At the r2SCAN level, Y3Mg3Ag2 in P-62m shows an electrons per atom (filled shells, Y 4d) of 2.4, a band centre from the Fermi level (filled shells, Y 4d) of -1.52 eV, an electrons per atom (filled shells, Ag 4d) of 9.7 and a band centre from the Fermi level (filled shells, Ag 4d) of -5.52 eV.
At the r²SCAN+rVV10 level, monoclinic KSe₃ in C2 shows a calculated band gap of 0.65 eV.
According to r2SCAN, elpasolite-type Cs₂KAgF₆ has a volume of 19.5 Å³/atom. Measurements on it find a volume of 19.31 Å³/atom (diffraction).
According to r²SCAN+U+rVV10, monoclinic MgInTiCl₆ in Cc has a mean electron effective mass of 8.90 m_e.
At the r2SCAN level, Ni5ZnAl6 in Cmmm shows a plasma frequency of 5.90 eV, a rms Fermi velocity of 7.44 ×10⁵ m/s, a resistivity times mean free path of 11.0 ×10⁻¹⁶ Ω m², a lowest plasma frequency of 5.55 eV, a highest plasma frequency of 6.21 eV and a resistivity times mean free path along best axis of 10.0 ×10⁻¹⁶ Ω m².
According to r2SCAN, orthorhombic WNi₃ in Pmmn has a bulk modulus of 273 GPa.
According to r2SCAN, Sc2IrIn in P4/mmm has a volume of 19.6 Å³/atom.
According to r2SCAN, monoclinic NaTl₃Tc₂O₈ in C2/m has a field gradient Vzz (Na) of -0.62 ×10²¹ V/m², a field gradient's asymmetry (Na) of 0.63, a quadrupole coupling size (Na) of 1.56 MHz, a highest NQR line (Na) of 0.832 MHz, a field gradient Vzz (Tc) of -7.81 ×10²¹ V/m² and a field gradient's asymmetry (Tc) of 0.18.
According to r2SCAN, tetragonal Ba₂CuO₂Se in P4/mmm has a volume of 20.1 Å³/atom.
At the r2SCAN level, tetragonal La₄CuAg in P4/mmm shows a reflectance (450 nm) of 57 %, a reflectance (550 nm) of 60 %, a reflectance (633 nm) of 63 % and a reflectance (650 nm) of 63 %.
According to r2SCAN, tetragonal EuPt₂H₆ in P4/mmm has a states at the Fermi level per eV per atom of its element (Eu 5d) of 0.16, a states at the Fermi level per eV per atom of its element (Eu 4f) of 1.57, a states at the Fermi level per eV per atom of its element (Pt 5d) of 0.18 and a states at the Fermi level per eV per atom of its element (H 1s) of 0.046.
According to r2SCAN, orthorhombic Na₄AgCl₅ in Immm has a field gradient Vzz (Ag) of 0.42 ×10²¹ V/m² and a field gradient's asymmetry (Ag) of 0.70.